Simulation summary

When Y4BiS2 in Cmcm is calculated with r2SCAN+rVV10, the mean atomic volume is 25 A^3/atom.

When MoRh3 (P63/mmc) is measured, the volume is 14.02 Å³/atom (diffraction). We ran r2SCAN on MoRh3 in Pm-3m, #221 and found that its mean atomic volume is 14 A^3/atom.

When BEuPd3 (Pm-3m) is measured, the volume is 14.78 Å³/atom (diffraction). We ran r2SCAN on BEuPd3 in Pm-3m, #221 and found that its mean atomic volume is 16 A^3/atom.

We ran r2SCAN on Heusler AlCrFe2 and found that its mean atomic volume is 12 A^3/atom.

We ran OFR2 on Co6Fe5Ga in Immm, #71 and found that its mean atomic volume is 11 A^3/atom.

When N6Sc5Zr in C2/m, #12 is calculated with r2SCAN, the mean atomic volume is 11 A^3/atom.

When sulvanite Cu3NbTe4 in P-43m is calculated with r2SCAN, the mean atomic volume is 26 A^3/atom.

When N40PbSi29 in Pm, #6 is calculated with r2SCAN, the mean atomic volume is 11 A^3/atom.

When double perovskite Ca2MnO6Re in P2_1/c, #14 is calculated with r2SCAN, the mean atomic volume is 12 A^3/atom.

As measured, AgGaSe2 (I-42d) has a volume of 24.26 Å³/atom (diffraction). We ran r2SCAN on chalcopyrite AgGaSe2 in I-42d and found that its mean atomic volume is 25 A^3/atom.

When Tb2FeCo3 in R-3m is calculated with r2SCAN, the mean atomic volume is 16 A^3/atom.

As measured, HfSiO4 (I41/amd) has a volume of 10.73 Å³/atom (diffraction). We ran r2SCAN on scheelite-type hafnium silicate in I4_1/a, #88 and found that its mean atomic volume is 10 A^3/atom.

We ran r2SCAN+rVV10 on Al9Ni2Sr3 in Immm, #71 and found that its mean atomic volume is 21 A^3/atom.

When Ru2Sc in P6_3/mmc, #194 is calculated with r2SCAN+rVV10, the mean atomic volume is 16 A^3/atom.

When Al31Ba16InO64 in P1, #1 is calculated with r2SCAN, the mean atomic volume is 15 A^3/atom.

We ran r2SCAN on In2SnS4 in C2/m and found that its mean atomic volume is 24 A^3/atom.